Simulation summary

[r²SCAN] Ni₅CuGa₄ (P4/mmm, no. 123): theoretical band gap = 0.00 eV
[PET-MAD-S 1.6 (machine-learned potential)] CsClF₂ (R3̄m, no. 166): lowest optical phonon at the zone centre (negative if imaginary) = 45.34 cm⁻¹
[GGA-PBEsol] Ca₂BiSbO₆ (C2/m, no. 12): bulk modulus = 136 GPa
[SevenNet-0 (machine-learned potential)] CsHI₂ (I4/mcm, no. 140), -1.5% axial strain in the [100] direction: energy relative to the unstrained cell = 0.581 meV/atom, uniaxial stress, positive in tension = -0.259 GPa
[SevenNet-0 (machine-learned potential)] AgBC₄As₄ (P4̄3m, no. 215) (remark: without LO-TO splitting): highest zone-center phonon = 1531 cm-1
[TM] Sr2WAgO6 (C2/m) (remark: doubtful: it includes the strain energy of another functional's geometry): formation energy = -2.19 eV/atom
[EV93] Ir2Co5 (R-3m): magnetic moment = 1.37 μB/atom
[HSE] SrCaV2O7 (C2), on the lattice of CaCdV2O7: theoretical smallest direct gap = 5.165 eV
[rSCAN] Ba₂BiTaO₆ (Pmm2, no. 25), -3% axial strain in the [010] direction (remark: doubtful): hole mass (harmonic mean over directions) = 1.078 m_e
[rVV10] NaTaF6 (P42/mcm): theoretical smallest direct gap = 6.282 eV
[GGA-PBEsol] NiCo₂Ge₂ (P4/mbm, no. 127): volume = 11.8 Å³/atom
[CAM-B3LYP] Pb₂SeS (P4/mmm, no. 123), +3% [001]/[110] shear strain: theoretical band gap = 3.07 eV [experiment: unstrained PbS0.5Se0.5 (alloy, Fm-3m): band gap = 0.33 eV (300 K)]
[GGA-PBEsol] Na₃CrO₈ (I4̄2m, no. 121): magnetic moment = 0.08 μB/atom
[GGA-PBEsol] Cu2InBSe4 (Fmm2) (remark: doubtful: it relaxed to a cell whose proportions differ from the given one's by over 8%): reflectance at 589 nm = 29.46 %, refractive index at 589 nm = 3.209, extinction coefficient at 589 nm = 0.694, refractive index at 193 nm = 2.084, extinction coefficient at 193 nm = 2.005
[PET-OMat-S (machine-learned potential)] Zr₄VC₄ (I4/m, no. 87) (remark: without LO-TO splitting): highest zone-center phonon = 673 cm-1
[HSE06+D3(BJ)] SiSe₂ (P3̄m1, no. 164), in the unit cell of SiS₂: theoretical smallest direct gap = 2.089 eV